[HSE06 hybrid DFT] Ca4LaB3O10 (Cm): calculated widest gap in the density of states around E_F = 6.012 eV, calculated E_LUMO − E_HOMO = 6.012 eV
[r2SCAN-L] In3Al3N5P (Cm), neutral Al vacancy (site 2 of 3), 36-atom cell, from the pure elements (remark: doubtful: it includes the strain energy of another functional's geometry): defect formation energy = 5.14 eV
[HISS] Cu2GeS2Se (Imm2), (010) surface, 5.6 Å film: calculated direct band gap = 1.610 eV
[r2SCAN meta-GGA] AgInSeSO8 (Cm): bulk elastic modulus = 41 GPa
[r2SCAN meta-GGA] MoNi14Ge (P4/mmm), Pt replacing Ni (site 4 of 5), sublattice concentration 1/28: N(E) within ~0.4 eV of E_F = 0.952 states/eV per atom, total magnetic moment per cell = 12.21 μ_B, maximum local spin moment = 0.944 μ_B
[HISS] Co2B (dicobalt boride) (I4/mcm): N(E) within ~0.4 eV of E_F = 0.218 states/eV per atom, near-E_F spin polarization = -24.10 %, maximum local spin moment = 1.669 μ_B [observed: ordered moment = 0.8 μB (tetragonal CuAl2-type, for Co)]
[HSE06 hybrid DFT] Zr3PtCu2Al3 (P31m): N(E) within ~0.4 eV of E_F = 0.403 states/eV per atom
[HSE06 hybrid DFT] CdZn2S3 (R3m), (11-20) surface plane, film thickness 3.9 Å: calculated E_gap = 3.72 eV
[r2SCAN meta-GGA] YAu2Al4Si (P4/nmm), Pt substituting for Au (5-fold site), 1 in 8: substitutional energy = -1.54 eV
[rMS-RPBEl] Zr5In3 (P63/mcm), neutral Zr interstitial, periodic cell with 32 atoms: N(E) within ~0.4 eV of E_F = 0.994 states/eV per atom
[DFT (PBEsol)] Sr5AgZn4 (P4/mmm), (101) surface plane, film thickness 11.2 Å: N(E) within ~0.2 eV of E_F = 0.727 states/eV per atom
[r2SCAN meta-GGA] Hf4TiC2N3 (Immm): calculated E_gap = 0.00 eV